Within AM05, NiFeSb [F-43m] (remark: not the ground state) is found to have a net magnetic moment μ of 1.13 Bohr magnetons per atom. In the lab, NiFeSb (F-43m) shows a saturation moment per atom of 0.787 μB (C1_b half-Heusler).

Within DFT (LDA), B1 rubidium chloride is found to have an atomic volume of 32.9 Å³/atom. In the lab, it shows a volume of 35.60 Å³/atom (diffraction).

Within DFT-PBE, copper antimony diselenide [R3m] is found to have an atomic volume of 26.9 Å³/atom.

Within DFT-PBE, a sheet of GaAsP2 (+0.75% uniaxial strain along a shortest lattice vector) is found to have a lateral strain ε_lat (in-plane) of -0.176 %.

A 2D sheet of ordered GeS0.5Se0.5 was studied in DFT-PBEsol, where its ionization energy equals 4.37 eV.

FeCoPt3Ni3 intermetallic [P-4m2] was studied in revPBE, where its E_f equals -0.13 eV atom⁻¹.

natroxalate (NaCO2) (uniaxial strain ε = +0.5% along [010]) was studied in DFT-PBEsol (remark: without LO-TO splitting), where its highest-frequency Γ mode without LO–TO splitting equals 1642 cm-1. In the lab, unstrained NaCO2 (P21/c) shows a highest zone-centre phonon of 1643 cm⁻¹ (Raman microprobe).

BaSrNBr [R3m] (uniaxial strain ε = +2.4% along [0001]) was studied in DFT-PBEsol, where its conduction-band effective mass equals 0.60 m_e.

Within DFT-PBE, gallium monophosphide [R-3m] is found to have a theoretical energy gap of 0.86 eV. As measured, GaP (phase not stated) has a band gap of 2.26 eV (near room temperature).

the hafnium niobium titanium oxide HfNbTi2O8 [Cmm2] was studied in MACE-MPA-0 (machine-learned potential), where its polycrystalline shear modulus in the Voigt-Reuss-Hill approximation equals 79.70 GPa, its Hill Young's modulus EH equals 207.1 GPa, its isotropic Poisson ratio (VRH) equals 0.299, its longitudinal acoustic velocity (polycrystalline average) equals 6.899 km s⁻¹, its polycrystalline transverse sound velocity equals 3.694 km s⁻¹ and its Debye temperature from elastic constants equals 540.6 K.

Within PET-OMAD-S+D3(BJ) (machine-learned potential), Y8O8STe3 [P4/mmm] is found to have an atomic volume of 17.3 Å³/atom.

Within Tersoff (force field), ordered Ge0.75Si0.25 [P-4m2] (shear strain of +3% between the [100] and [001] directions) is found to have a wavenumber of the lowest-lying optical phonon at the Brillouin zone centre (negative if imaginary) of 168.0 cm-1.

Within rev-vdW-DF2, Ge4SSe2Te [Pm] (+0.75% uniaxial strain along [100]) is found to have a theoretical energy gap of 0.65 eV.

Within rigid-ion Morse (force field), ordered Sn0.25Si0.75O2 [Immm] (remark: without LO-TO splitting) is found to have a highest-frequency Γ mode without LO–TO splitting of 1051 cm-1.

Ag2TaNbO6 [P4/m] was studied in DFT-PBEsol, where its hole conductivity effective mass (directional harmonic mean) equals 0.693 m_e.

Within PET-MAD-S 1.6 (machine-learned potential), TiTaGe2Si2 [F222] is found to have an atomic volume of 15.0 Å³/atom.

Within DFT-r2SCAN, Ni3Ga [Pm-3m] is found to have a N(E) within ~0.2 eV of EF of 0.598 states/eV per atom, an avg. Fermi velocity vF of 3.101 10⁵ m/s, a spin polarization near the Fermi level of -61.31 % and a maximum local spin moment of 0.339 μB.

the strontium nickel germanide SrNi2Ge2 [I4/mmm] (uniaxial strain ε = +3% along [001]) was studied in DFT (LDA), where its atomic volume equals 17.0 Å³/atom.

Within PET-OMat-S (machine-learned potential), the chromium nickel phosphide CrNiP2 [P-3m1] is found to have an atomic volume of 12.6 Å³/atom.

YTaSe2Te2 [P-6m2] was studied in r2SCAN+SOC, where its N(E) within ~0.2 eV of EF equals 0.770 states/eV per atom.

titanium orthosilicate [I-4] was studied in DFT-r2SCAN, where its hole conductivity effective mass (directional harmonic mean) equals 1.652 m_e.

Within DFT-HSE06, Pb2ZrHfO6 [P4/mmm] (on the lattice of Pb2ZrTiO6) is found to have a theoretical smallest direct gap of 3.405 eV.

A 2D sheet of CdSeMoO6 (biaxial in-plane strain ε = +0.5%) was studied in DFT-r2SCAN, where its CBM depth below vacuum equals 5.12 eV.

B-ditantalum pentoxide was studied in MACE-MPA-0 (machine-learned potential), where its atomic volume equals 12.4 Å³/atom. As measured, Ta2O5 (Pmmm) has a volume of 12.73 Å³/atom (diffraction).